Calculated properties

## ZnNi2V2O8 [Cmce]
hybrid DFT (HSE06) results
V/N: 11 Å3/atom

## Si2C3 [I-4m2, #119]
DFT (r2SCAN) results
remark: without LO-TO splitting
maximum zone-center phonon frequency (no LO-TO splitting): 1031 cm-1

## CsAuO [Cmcm, #63]
DFT (PBEsol) results
remark: doubtful
harmonic average of the effective mass of holes over crystal directions: 1.849 m0

## Mg3Y6Cu2Ni [Cmmm, #65], (010)-plane biaxial strain: +0.5%
DFT (PBEsol) results
DOS near EF (about ±0.4 eV): 0.848 states/eV per atom
strain energy: 0.249 meV/atom
average in-plane stress (σxx + σyy)/2 (tensile > 0): 0.396 GPa

## Sc2Fe3Ir [R-3m, #166]
DFT-LDA results
remark: doubtful: it includes the strain energy of another functional's geometry
formation enthalpy: -0.5 eV per atom

## CuZn2GaTe4 [I-42m, #121], (100)-plane biaxial strain: +1.6%
DFT (PBEsol) results
remark: without LO-TO splitting
maximum zone-center phonon frequency (no LO-TO splitting): 197 cm-1

## PbGe3Si8 [P3m1]
DFT-LDA results
calculated band gap: 0.0 eV

## BaAs3 [C2/m, #12]
r2SCAN+SOC results
DOS near EF (about ±0.2 eV): 0.055 states/eV per atom

## Hf2ZrNi [P4/mmm, #123]
DFT (r2SCAN) results
(ρλ)_ab: 12.05 10⁻¹⁶ Ω m²
product of resistivity and electron mean free path along the c direction: 11.91 10⁻¹⁶ Ω m²

## W2SO5 [P4mm, #99], (110)-plane biaxial strain: +1.5%
DFT (PBEsol) results
remark: doubtful: it relaxed to a cell whose proportions differ from the given one's by over 8%
calculated band gap: 0.5 eV

## RhAu3 [Pm-3m]
DFT (PBEsol) results
bulk modulus B: 199 GPa

## Sr2Ir2InSi [P4mm, #99]
DFT (r2SCAN) results
ρ(300 K): 41 μΩ·cm

## Sn2Ge3Se6 [C2, #5]
DFT (r2SCAN) results
formation enthalpy: -0.3 eV per atom

## BaCu4As2 [Cmmm], -1.2% biaxial strain in the (100) plane
DFT (PBEsol) results
V/N: 17 Å3/atom
expt.: unstrained BaCu4As2 (R-3m): volume 18.09 Å³/atom (diffraction)

## 1T-HfSe2 [P-3m1, #164], at 2 GPa
HSE06+D3(BJ) results
calculated smallest direct gap: 1.848 eV
expt.: HfSe2 (1T, P-3m1) at ambient pressure: smallest direct gap 2.02 eV (reflectivity)

## SnZrCl6 [R-3, #148]
hybrid DFT (HSE06) results
wavenumber of the lowest-lying optical phonon at the Brillouin zone centre (negative if imaginary): 27.20 cm-1

## ZnGeP2 [P-4m2, #115], (001)-plane biaxial strain: +3%
DFT (PBEsol) results
V/N: 20 Å3/atom
expt.: unstrained ZnGeP2 (I-42d): volume 20.05 Å³/atom (diffraction)

## ZrC [P6/mmm, #191]
hybrid DFT (HSE06) results
wavenumber of the lowest-lying optical phonon at the Brillouin zone centre (negative if imaginary): 147.9 cm-1

## NbCoGe [F-43m]
DD-r2SCANH+SOC results
calculated band gap: 1.5 eV

## Mg2CdZnSe4 [Cm, #8]
MACE-MPA-0 (machine-learned potential) results
wavenumber of the lowest-lying optical phonon at the Brillouin zone centre (negative if imaginary): 39.51 cm-1

## HfCrPt4 [Pmmm, #47]
DFT (PBEsol) results
remark: not the ground state
net magnetic moment μ: 0.3 μB/atom

## Zn2SiO4-III [Pnma], +1.5% shear strain between [001] and [010]
PET-OMat-S+D3(BJ) (machine-learned potential) results
wavenumber of the lowest-lying optical phonon at the Brillouin zone centre (negative if imaginary): 66.98 cm-1

## GaAl2N3 [Imm2, #44], uniaxial [001] strain of -0.75%
DFT (r2SCAN) results
calculated smallest direct gap: 3.859 eV
expt.: GaAl2N3 (alloy, P63mc): band gap 4.87 eV (film, optical transmittance and reflectance)

## In2GaAlSb4 [Pm]
DFT (PBEsol) results
V/N: 32 Å3/atom